Calculated properties

Crystal & Space group & Case & Functional & Remark & max. atomic spin moment m$_{s}$ [Bohr magnetons] & expt. \\
\hline
spinel nickel germanate & - & under 16 GPa & HSE12s & - & 1.776 & Ni2GeO4 (cubic, Fd-3m) at ambient pressure: ordered moment = 2.2 μB (for Ni, 4.2 K) \\
MnCr2S4 & P-1 & on the lattice of MnCr2Se4 & r2SCAN & doubtful & 4.529 & unstrained MnCr2S4 (Fd-3m): ordered moment = 4.7 μB (for Mn, at 4.2 K, by neutron diffraction) \\